Calculated properties

Compound, Space group, Functional, K0 [GPa], observed
bcc V, -, r²SCAN, 194, bulk modulus = 158 GPa
Hf2ZrB6, P6/mmm, r²SCAN, 252, -
TiMn2B4, "Immm, no. 71", r²SCAN, 240, -
Zr3Cu3O, "Fd-3m, no. 227", r²SCAN, 155, -
RbScTe2, R-3m, r²SCAN+rVV10, 35, -
TiVTc2, "Fm-3m, no. 225", r²SCAN, 243, -
ludwigite-type Cu2FeO2(BO3), -, r²SCAN+U, 147, -
Ba3Hf2O7, I4/mmm, r²SCAN, 135, -
hexagonal FeInO3, -, r²SCAN+U, 188, -
W2Al, "P4_2/mnm, no. 136", r²SCAN, 251, -
Rb2Ca(TeO3)2, "R-3m, no. 166", r²SCAN, 41, -
Sr2TeF2, P-3m1, r²SCAN, 46, -
LiScO2, "R-3m, no. 166", r²SCAN, 117, -
CoV2F9, "P-3m1, no. 164", r²SCAN, 103, -
K2LiAlH6, "R-3m, no. 166", r²SCAN, 28, -
K2Fe4O7, P-31m, r²SCAN+U, 126, -
Li4Sr3Si2N6, "C2/m, no. 12", r²SCAN, 99, -
B2 CsI, -, r²SCAN, 12, bulk modulus = 12.6 GPa (adiabatic)
zinc-blende FeN, F-43m, GGA-PBEsol, 299, FeN (P63/mmc): bulk modulus = 198 GPa (synchrotron powder XRD in a diamond anvil cell)
V3BO6, Pnma, r²SCAN+U, 199, -
V2GaC, P63/mmc, r²SCAN, 189, -
KV3Se3, P21/m, r²SCAN, 28, -
ScNi4Ag, "F-43m, no. 216", r²SCAN, 166, -
Ni3(O2)4, "R-3, no. 148", r²SCAN, 145, -
Na2NbH6, "P-62m, no. 189", r²SCAN, 49, -
bilayer Ruddlesden–Popper La3Ni2O7, "Cmcm, no. 63", r²SCAN, 155, "bulk modulus = 143.6 GPa (bilayer Ruddlesden-Popper (2222), single crystal, high-pressure single-crystal XRD)"
BaSiSe3, "C2/m, no. 12", r²SCAN+rVV10, 32, -
Zr2NbH6, "Immm, no. 71", r²SCAN, 152, -
Ni5Si3, P63/mcm, r²SCAN, 188, -
Mn4Al3, C2/m, r²SCAN, 75, -
LiCa2Ge2, C2/m, r²SCAN, 43, -
LiTlCl4, "C2/m, no. 12", r²SCAN+rVV10, 19, -